Simulation summary

WMoS3Te (P3m1, No. 156) by PET-OMAD-S+D3(BJ) (machine-learned potential) => V/N 17.9 Å3/atom
rock-salt MnTe (Fm-3m) by GGA-PBE (remark: not the ground state) => V/N 23.6 Å3/atom; vs experimental value: volume = 26.73 Å³/atom (diffraction)
Zr2HfSiO8 (Cmmm, No. 65) by GGA-PBE => V/N 11.7 Å3/atom
Cs2Zn3N2Se (P6/mmm, No. 191) by PET-OMAD-S+D3(BJ) (machine-learned potential) => V/N 27.1 Å3/atom
W2CuAl5 (P4/mmm, No. 123), uniaxial strain ε = +0.8% along [100] by SevenNet-l3i5 (machine-learned potential) => V/N 14.7 Å3/atom
Ga7P6As (Imm2, No. 44), uniaxial strain ε = +2% along [100] by GFN1-xTB (tight binding) => V/N 22.9 Å3/atom
MoSSe (P63mc) by PBE+D3(BJ) => V/N 18.4 Å3/atom
Cs3YbF6 (Fm-3m, No. 225) by SevenNet-0 (machine-learned potential) => V/N 24.4 Å3/atom
GeSi3O8 (Cmmm), +0.8% biaxial strain in the (001) plane by PET-OMAD-S (machine-learned potential) => V/N 8.3 Å3/atom
CsNbF6 (R-3, No. 148) by MACE-MPA-0 (machine-learned potential) (remark: doubtful) => V/N 21.1 Å3/atom; vs experimental value: volume = 18.22 Å³/atom (diffraction)
InGa2Al3N6 (P3m1, No. 156), biaxial ε∥ = -0.8%, (10-10) plane by PET-OMat-S+D3(BJ) (machine-learned potential) => V/N 11.5 Å3/atom
Mg2SiO4 (I4/mmm) by GGA-PBE => V/N 9.4 Å3/atom; vs experimental value: Mg2SiO4 (Pnma): volume = 10.37 Å³/atom (diffraction)